Computed values

PET-OMAD-S (machine-learned potential) predicts that InGa2Sb3 (space group P3m1) has a volume per atom of 30.5 A^3/atom. MACE-MPA-0 (machine-learned potential) predicts that CeNi₂Ga₂ (space group I4/mmm) has a volume per atom of 17.3 A^3/atom. PW91 gives cubic GeSe (under 4.5 GPa) a volume per atom of 21.3 A^3/atom. Experimentally, GeSe (Pnma) at ambient pressure has a volume of 22.91 Å³/atom (diffraction). PBEsol predicts that CuCoAl₂ (space group P4/mmm) has a volume per atom of 12.0 A^3/atom.